* rock-salt lead monotelluride, +2.4% (111) biaxial strain, out-of-plane dimension fixed: DFT (PBE) calculated bandgap 0.6 eV [observed: unstrained PbTe (Fm-3m): band gap = 0.29 eV (powder, diffuse reflectance)]
* OsTeSe (Pmn21): hybrid DFT (HSE06) calculated bandgap 1.2 eV
* ScInN2 (P4/mmm, #123), under uniaxial strain of +2% in the [001] direction: GW (G₀W₀@PBE) calculated bandgap 1.1 eV
* graphite (C) (P63/mmc), +2% biaxial strain in the (0001) plane: rVV10 calculated bandgap 0.0 eV [observed: unstrained C (graphite, P63/mmc): band gap = 0.0 eV (0 K)]
* AlB3N4 (Pm), -1% uniaxial strain along [100]: HSE06@PBE calculated bandgap 4.2 eV
* Ni3Ag3Sn2 (R3m), at 20 GPa: DFT (PBE) calculated bandgap 0.0 eV
* Cd3SeTe2 (P3m1, #156), P = 4.5 GPa: DFT (LDA) calculated bandgap 0.3 eV
* Cu2NCl (C2, #5): PBE+D3(BJ) calculated bandgap 0.0 eV
* Mg2CdZn2Te5 (Imm2, #44), +1.5% (010) biaxial strain, out-of-plane dimension fixed: PBE0+D3(BJ)-ATM calculated bandgap 2.8 eV
* TaPtAs2Cl2 (Pm, #6), same cell size and shape as TaPtAs2Br2: DFT (LDA) calculated bandgap 0.0 eV
* Al3AsSb2 (Imm2, #44): DFT (LDA) calculated bandgap 0.9 eV
* ZrHfO4 (P-4m2), -1% biaxial strain in the (001) plane: HSE06@PBE calculated bandgap 6.4 eV